Computed values

According to r²SCAN, Cs3(B12H12)I (space group R-3m) (at 300 K) has a lattice thermal conductivity (κl) along [100] of 0.36 W m⁻¹ K⁻¹, a LTC along the b-axis of 0.36 W m⁻¹ K⁻¹ and a κL,c of 0.37 W m⁻¹ K⁻¹.
According to r²SCAN, Pd6PtAg (space group Fm-3m, No. 225) has a colour coordinate b* of 3.
At the r2SCAN+SOC level, hafnium pentatelluride (space group Cmcm, No. 63) (remark: The undoped crystal's own electrons and holes change the coefficient by 10 μV/K or more up to 10¹⁹ per cm³ at 300 K, up to 10²⁰ at 600 K and up to 10²⁰ at 900 K, and the second set's often at heavier doping and lower temperature too. Those values, of which some even have their sign reversed, hang on the overlap, and on giving electrons and holes the same relaxation time. r2SCAN can close a real gap. HSE06 gives these bands a gap of 0.06 eV) shows a ratio of a-axis electrical conductivity to relaxation time at 300 K without doping of 5.0 ×10¹⁸ per Ω m s, a ratio of a-axis electrical conductivity to relaxation time at 600 K without doping of 18 ×10¹⁸ per Ω m s, a ratio of a-axis electrical conductivity to relaxation time at 900 K without doping of 38 ×10¹⁸ per Ω m s, a b-axis electrical conductivity per relaxation time σ/τ of the undoped material at 600 K of 0.22 ×10¹⁸ per Ω m s and a b-axis electrical conductivity per relaxation time σ/τ of the undoped material at 900 K of 0.44 ×10¹⁸ per Ω m s.
At the r2SCAN+SOC level, V4C3S (space group P6_3/mmc, No. 194) shows an anisotropy constant K of 0.0074 MJ/m³ and a magnetic anisotropy ΔE of 0.0019 meV per magnetic atom.
According to r2SCAN+SOC, Mn2FeAl (space group Imm2, No. 44) has a Fe orbital magnetic moment (spin quantization axis along b) of 0.041 μ_B and a mL(Fe) with spins along the a direction of 0.040 μ_B.
At the r²SCAN level, La2Mg4CoPd (space group Amm2, No. 38) shows a spin stiffness D of 709 meV Å² and an exchange stiffness of 1.9 pJ/m.
At the r2SCAN+SOC level, potassium nonachlorodimolybdate(III) (space group P6_3/m, No. 176) shows an anisotropy constant K of -0.023 MJ/m³ and a magnetic anisotropy ΔE of -0.026 meV per magnetic atom.
At the PBE0 level, Sn on Ga's site next to a vacancy of O in β-Ga2O3 (space group C2/m) shows an association energy for (Sn_Ga-v_O)[1+] formed from Sn_Ga[1+] + v_O[0] (positive means attraction) of 0.47 eV.
At the r2SCAN and PBEsol+U level, V4SiTe4S4 (space group F-43m) shows an electronic contribution to the dielectric constant of 14.2, a lattice contribution to the static dielectric constant of 0.67, a refractive index (RI) of 3.76, a double refraction of 0.000, a normal-incidence reflectance below the band gap of 0.337 and an electronic polarizability volume of 59.5 Å³ per formula unit.
According to r2SCAN+rVV10, HgAs2 (space group C2/m, No. 12) has an EFG tensor eigenvalue Vzz for Hg of -68.8 ×10²¹ V/m², a ηQ(Hg) of 0.25, an abs(CQ) for Hg of 644 MHz and a max. NQR freq. (Hg) of 325 MHz.
According to r2SCAN+rVV10, Mg2CdSb2 (space group P3m1, No. 156) has an EFG tensor eigenvalue Vzz for Cd of 0.23 ×10²¹ V/m² and a ηQ(Cd) of 0.00.
According to r²SCAN, WRh3Ir2 (space group Pmmn, No. 59) has an EFG tensor eigenvalue Vzz for Ir of 9.87 ×10²¹ V/m², a ηQ(Ir) of 0.22, an abs(CQ) for Ir of 195 MHz and a max. NQR freq. (Ir) of 98.2 MHz.
At the r2SCAN with HSE06 band edges level, F on O's site in monoclinic BaBiO3 (space group C2/m) (site 8j at 0.04 0.26 0.3, in the growth that favours it most) (remark: further charges may be stable) shows a defect formation energy at the valence band maximum (q = +1) of 0.35 eV.
At the r²SCAN level, CaPtCd2 (space group Pnma) shows an EFG tensor eigenvalue Vzz for Pt of 19.3 ×10²¹ V/m² and a ηQ(Pt) of 0.26.
According to r²SCAN, the Mössbauer signal from 197Au nuclei in LaAu2Ge2 (space group I4/mmm, No. 139) has a quadrupole splitting ΔEQ of Au of -1.04 mm/s, an EFG tensor eigenvalue Vzz for Au of -9.78 ×10²¹ V/m² and a ηQ(Au) of 0.00.
According to r2SCAN with HSE06 band edges, Ni on Li's site in K2LiGaF6 (space group Fm-3m) (remark: further charges may be stable) has a (0/1-) defect level below the bottom of the conduction band of 0.23 eV.
According to r²SCAN, NbNiIr2 (space group P4/mmm) has an EFG tensor eigenvalue Vzz for Ir of 13.7 ×10²¹ V/m², a ηQ(Ir) of 0.17, an abs(CQ) for Ir of 270 MHz and a max. NQR freq. (Ir) of 135 MHz.
According to r2SCAN+rVV10, IrIBr6 (space group C2/m) has an EFG tensor eigenvalue Vzz for Ir of -10.4 ×10²¹ V/m², a ηQ(Ir) of 0.97, an abs(CQ) for Ir of 205 MHz and a max. NQR freq. (Ir) of 118 MHz.
At the SCAN level, lithium iodide (space group Fm-3m, No. 225) (remark: without LO-TO splitting) shows a highest phonon wavenumber at q = 0 (without LO–TO splitting) of 124 cm⁻¹. When LiI (Fm-3m) is measured, the highest zone-centre phonon is 144 cm⁻¹ (film, far-infrared transmission).
At the r2SCAN+rVV10 level, KOsBr6 (space group R-3m, No. 166) shows an abs(CQ) for Os of 62.1 MHz and a max. NQR freq. (Os) of 31.0 MHz.
At the r²SCAN level, Sc8Fe2Ag (space group Imm2, No. 44) shows a mean spins by Hirshfeld partitioning (Fe) of 2.24 μB.
At the r2SCAN with HSE06 band edges level, Al on Sn's site in TiSnO4 (space group Cm) (site 2a at 0.68 0 0.15, in the growth that favours it most) shows a formation energy (EF = Eg/2) of 0.60 eV.
At the r2SCAN+SOC level, Ni5Rh2Pd2 (space group P-1, No. 2) shows a Rh orbital magnetic moment (spin quantization axis along [−0.38 −0.44 1]) of 0.065 μ_B, a Pd orbital magnetic moment (spin quantization axis along [−0.38 −0.44 1]) of 0.034 μ_B, a Rh orbital magnetic moment (spin quantization axis along [1 0.46 0.24]) of 0.060 μ_B and a Pd orbital magnetic moment (spin quantization axis along [1 0.46 0.24]) of 0.032 μ_B.
According to HSE06+SOC, holes in the valence band of barium hydroxide (space group P2_1/c, No. 14) has a highest power factor normalised by the relaxation time at 600 K of 6.2 ×10¹⁰ W/(m K² s) and a highest power factor normalised by the relaxation time at 900 K of 6.9 ×10¹⁰ W/(m K² s).